formula & symmetry & measured & theory & result \\
\hline
SiO2 & P6222 & SiO2 (P42/mnm): optical gap 8.75 eV (single crystal, 290 K, optical absorption threshold) & HSEsol & calculated min. direct gap 7.369 eV \\
TaHf$_{3}$C$_{4}$ & P4/mmm & - & r2SCAN+SOC & electronic DOS in a window of about ±0.2 eV centered on the Fermi energy 0.168 states/eV per atom \\